{"compound": "CsDyZnTe3", "space_group": "Cmcm", "method": "vdW-DF2", "volume per atom [Å³ per atom]": 40, "experiment": "volume 35.46 Å³/atom (153 K, diffraction)"}
{"compound": "LaNiO2", "space_group": "P4/mmm", "method": "r²SCAN+rVV10", "volume per atom [Å³ per atom]": 13}
{"compound": "lanthanum oxytelluride", "space_group": "I4/mmm", "method": "BLYP", "volume per atom [Å³ per atom]": 24, "experiment": "volume 22.26 Å³/atom (diffraction)"}
{"compound": "europium oxysulfate", "space_group": "C2/c", "method": "GGA-PBE", "volume per atom [Å³ per atom]": 13, "experiment": "volume 12.36 Å³/atom (diffraction)"}
{"compound": "MgCu2-type TmPt2", "method": "PBE+D3", "volume per atom [Å³ per atom]": 18, "experiment": "volume 17.97 Å³/atom (diffraction)"}
{"compound": "ZrSeS", "space_group": "P3m1", "method": "vdW-DF2", "volume per atom [Å³ per atom]": 27}
{"compound": "cubic thallium cadmium sulfate", "method": "GGA-PBE", "volume per atom [Å³ per atom]": 16, "experiment": "volume 14.69 Å³/atom (diffraction)"}
{"compound": "Zn2MoO4(TeO3)", "space_group": "P21", "method": "optB88-vdW", "volume per atom [Å³ per atom]": 14, "experiment": "volume 14.14 Å³/atom (293 K, diffraction)"}